| formula | symmetry | case | functional | remark | formation energy from the elements [eV/atom] | experiment |
|---|---|---|---|---|---|---|
| Pt4S3Se3Te2 | Pm | - | rSCAN | doubtful: it includes the strain energy of another functional's geometry | -0.38 | - |
| Mg5STe4 | R3m | - | LDA | - | -0.93 | - |
| W3Hf2Si10 | C2/m | - | PBE | doubtful: it includes the strain energy of another functional's geometry | -0.30 | - |
| GaAlNP | P3m1 | - | PET-OMAD-S (machine-learned potential) | - | -0.49 | - |
| rhombohedral BiAlO3 | R3c | - | r2SCAN | doubtful: it includes the strain energy of another functional's geometry | -2.31 | - |
| Ti-Ag compound Ti3Ag5 | P4/mmm | - | PET-OMat-S (machine-learned potential) | - | 0.07 | - |
| indium aluminum antimonide (In3AlSb4) | Cm | Cm order with 42% unlike pairs | optB88-vdW | doubtful: it includes the strain energy of another functional's geometry | -0.12 | - |
| Ti-Al compound TiAl | P3m1 | - | WC | doubtful: it includes the strain energy of another functional's geometry | -0.10 | TiAl (P4/mmm): formation enthalpy = -72.81 kJ/mol, or -0.3773 eV/atom |
| η-Ta2N3 | Pnma | - | PET-OMAD-S (machine-learned potential) | - | -1.27 | - |
| Pb5Se4Te | C2/m | - | PET-OMat-S (machine-learned potential) | - | -0.53 | - |
| SiC | R3m | - | AM05 | - | 0.41 | SiC (phase not stated): formation enthalpy = -15 kcal/mol (298 K) |
| Ce-Y compound CeY | R-3m | - | PBE | - | 0.10 | - |
| barium mercury tin selenide (BaHg2SnSe4) | I222 | - | PET-OMat-S (machine-learned potential) | - | -0.69 | - |
| RuFeCTe | Pmn2_1 | - | PBEsol | - | 0.42 | - |
| NbTaCSi | R3m | - | PBE | - | -0.44 | - |
| MgHgSeTe | Pmm2 | - | r2SCAN | doubtful: it includes the strain energy of another functional's geometry | -0.71 | - |